Simulation summary

crystal & symmetry & theory & remark & volume per atom [Å^3/atom] & measured \\
\hline
ordered Ag8Si0.5Ge0.5 & #12 & DFT-PBEsol & - & 16.5 & - \\
CoPd3Se6 & #148 & vdW-DF-C09 & - & 19.1 & - \\
In4GaP2As3 & C2 & DFT-PBEsol & - & 25.8 & - \\
Ba2AuAs & #71 & SOGGA11 & - & 32.7 & - \\
LaBiO2Te & #107 & DFT-r2SCAN & - & 21.3 & - \\
ilmenite-type ZnSnO3 & R-3 & MACE-MPA-0 (machine-learned potential) & - & 11.9 & - \\
Ti4Mn2Rh4Au2AlGa3 & #42 & r2SCAN+rVV10 & - & 14.0 & - \\
CaNbB4 & #191 & DFT-r2SCAN & - & 10.4 & - \\
HfTiNbPd & #99 & PET-MAD-S 1.6 (machine-learned potential) & - & 17.7 & - \\
ordered In0.5Ga0.5S & #15 & PET-OMat-S (machine-learned potential) & - & 26.4 & - \\
SrAg5In & #119 & r2SCAN+D4 & - & 20.7 & - \\
double perovskite MgLa2RhO6 & - & DFT-r2SCAN & - & 12.3 & volume = 12.37 Å³/atom (diffraction) \\
RaSb2O6 & C2/m & PET-MAD-S 1.6 (machine-learned potential) & - & 16.5 & - \\
Sr2PAt & #166 & PET-MAD-S 1.6 (machine-learned potential) & - & 36.8 & - \\
SmAgPb & P63mc & PET-OMat-S (machine-learned potential) & - & 26.2 & - \\
ordered PbS0.5Se0.5 & #129 & PET-OMat-S (machine-learned potential) & - & 28.6 & - \\
Cs2ThI2Br4 & #139 & DFT-HSE06 & - & 45.7 & - \\
Pd2Mn3Ni2 & #42 & DFT-r2SCAN & doubtful: it relaxed to a cell whose proportions differ from the given one's by over 8% & 14.0 & - \\
ZrAgAl & #187 & SevenNet-0 (machine-learned potential) & doubtful: it relaxed to a cell whose proportions differ from the given one's by over 8% & 19.0 & - \\
CaSCl & C2/m & r2SCAN+D3(BJ) & - & 23.2 & - \\
Mn2Al2SiGe & #74 & DFT-PBEsol & - & 14.0 & - \\
Hf2Zr3N5 & I4/mmm & DFT-r2SCAN & - & 11.9 & - \\
Pt2NiSi4 & #166 & DFT-PBEsol & - & 14.8 & - \\
TiCuAu8 & C2/m & DFT-r2SCAN & - & 16.8 & - \\
In3Ga2P4Sb & #8 & DFT-HSE06 & - & 25.1 & - \\
Rh6Al6SiGe2 & R-3 & PET-MAD-S 1.6 (machine-learned potential) & - & 15.1 & - \\
Ta4Mo & #166 & EAM (force field) & - & 17.5 & - \\
Lu4SeS3 & Pm-3m & DFT-PBEsol & - & 19.4 & - \\
ZnSe & R3m & DFT-r2SCAN & - & 22.7 & ZnSe (F-43m): volume = 22.76 Å³/atom (diffraction) \\
TaTiNb22 & #12 & PET-OMat-S (machine-learned potential) & - & 18.2 & - \\
RbMgBi & #129 & DFT-r2SCAN & - & 36.0 & - \\
VNi3 & #59 & DFT-r2SCAN & - & 10.9 & VNi3 (I4/mmm): volume = 11.31 Å³/atom (diffraction) \\